Task: estimate the MEAM (force field) result for tetragonal Mn2CoNi (space group P4/mmm) (remark: doubtful: it relaxed to a cell whose proportions differ from the given one's by over 8%).
Answer: atomic volume 11.5 Å³ per atom

Q: What does HSE06 give for beta-NaS(11-20) surface (11.1 Å film)?
A: The calculated minimum direct band gap is 2.419 eV.

Task: estimate the PBE+D3(BJ) result for a 2D sheet of monoclinic Sn4Se3S5 (space group Cm) (1 layer).
Answer: enthalpy of formation -0.40 eV atom⁻¹

Task: estimate the PBE result for Sn substituting for In (site 1 of 2) in In3GaAl2Sb6 (space group P-4m2) (1 in 6).
Answer: lattice parameter along the a axis 4.567 Å, c 19.34 Å, mean dopant–neighbour distance over the 4 closest atoms 2.907 Å and ΔV_atom/V_atom 1.203 %

Task: estimate the HSE06 result for cubic ZrNF(1 1 0) surface (space group F-43m) (3.6 Å film).
Answer: calculated Eg 4.78 eV

Q: What does PBEsol give for rhombohedral ZrSiC2(11-20) surface (space group R3m) (4.9 Å film)?
A: The γ_surf is 1.76 J/m2.

Task: estimate the PET-OMat-S (machine-learned potential) result for a neutral Mo-site vacancy in orthorhombic MoWSi4 (space group Cmmm) (36-atom cell, from the pure elements).
Answer: ΔEf 3.89 eV

Q: What does r²SCAN+SOC give for orthorhombic TiTaSi4(0 1 0) surface (space group Amm2) (3.5 Å film)?
A: The electronic DOS in a window of about ±0.2 eV centered on the Fermi energy is 0.859 states/eV per atom.

Q: What does PBE give for the (110) surface of B2 RuAl (space group Pm-3m) (4.2 Å film)?
A: The vacuum work function is 4.70 eV.

Task: estimate the GFN1-xTB (tight binding) result for tetragonal GaAlP2 (space group P-4m2).
Answer: atomic volume 21.9 Å³ per atom

Q: What does PBEsol give for the (11-20) surface of Ga2AuBi3 (space group P6/mmm) (5.4 Å film) (remark: doubtful)?
A: The electronic DOS in a window of about ±0.2 eV centered on the Fermi energy is 0.594 states/eV per atom.

As measured, PbO (Pbcm) has a band gap of 2.8 eV (massicot).
Q: What does r2SCAN give for beta-PbO?
A: The calculated max. energy gap near EF is 2.463 eV and the calculated highest occupied to lowest unoccupied eigenvalue gap is 2.463 eV.

Q: What does rVV10 give for a 2D sheet of 1T-Sc2CCl2 (2 layers)?
A: The energy of cleavage is 0.32 J/m2.

Task: estimate the PBEsol result for P substituting for C in Hf2CN (space group R-3m) (6.25% P).
Answer: electronic DOS in a window of about ±0.4 eV centered on the Fermi energy 0.216 states/eV per atom

Q: What does PBE give for cubic SrCaCd2 (space group Fm-3m)?
A: The calculated Eg is 0.00 eV.

Task: estimate the PBE result for trigonal GaAlNAs (space group P3m1).
Answer: lattice parameter along the a axis 3.559 Å and c 6.048 Å

Q: What does PBE give for CuPt-ordered In2PAs(11-20) surface (6.4 Å film)?
A: The CBM depth below vacuum is 4.44 eV.

Task: estimate the LDA result for Te substituting for Cl (site 2 of 2) in rhombohedral CsRbO6Cl2 (space group R3m) (1 in 6).
Answer: calculated max. energy gap near EF 3.990 eV and calculated highest occupied to lowest unoccupied eigenvalue gap 0.445 eV

Task: estimate the PET-OMAD-S (machine-learned potential) result for orthorhombic WMoGe2Si2 (space group Amm2).
Answer: shear modulus (VRH average) 147.7 GPa and isotropic Young's modulus in the Voigt–Reuss–Hill (VRH) scheme 353.4 GPa

Task: estimate the MACE-MPA-0 (machine-learned potential) result for rhombohedral Al8As3PSb4 (space group R3m).
Answer: stiffness matrix element C44 25.38 GPa, highest Γ-point phonon frequency of the simulation cell 373.3 1/cm and mixing energy relative to Al2AsSb and Al2PSb in the R3m structure 0.221 meV per atom

Q: What does revPBE give for monoclinic Pt5Pd2NiSi8 (space group Pm) (remark: doubtful: it includes the strain energy of another functional's geometry)?
A: The enthalpy of formation is -0.59 eV atom⁻¹.

Task: estimate the r2SCAN result for orthorhombic BeZn2S2Se(0 1 0) surface (space group Imm2) (22.2 Å film).
Answer: calculated minimum direct band gap 3.187 eV

Measurements on unstrained Sb2S3 (orthorhombic stibnite, Pnma) find a band gap of 1.7 eV (single crystal, optical absorption).
Task: estimate the HSE06@PBE result for rhombohedral Sb2S3 (space group R-3m) (under -0.5% of biaxial strain in the (0001) plane).
Answer: calculated max. energy gap near EF 0.714 eV and calculated highest occupied to lowest unoccupied eigenvalue gap 0.714 eV

Task: estimate the LDA result for a neutral O interstitial in α-cristobalite SiO2 (space group P41212) (24-atom cell, O-rich) (remark: doubtful: it includes the strain energy of another functional's geometry).
Answer: ΔEf 1.48 eV